Simulation summary

Al, slab cut parallel to the (0001) plane, thickness ~7 Å, In replacing the outermost Al atoms / BLYP / computed band-gap energy 0.00 eV
Fe1 Sb1 [P6_3/mmc], (10-10) face, film thickness 10.3 Å / PBEsol (remark: doubtful) / magnetic moment 0.71 μB/atom
WMoN2 [Cm], neutral Mo vacancy (site 2 of 2), 24-atom cell, from the pure elements / PBE (remark: doubtful: it includes the strain energy of another functional's geometry) / E_f -1.38 eV
Ga3P2Sb [Imm2], (010) surface, 6.1 Å film / PBEsol / computed band-gap energy 0.00 eV; vs experiment: Ga3P2Sb (alloy, F-43m): band gap 1.65 eV (film)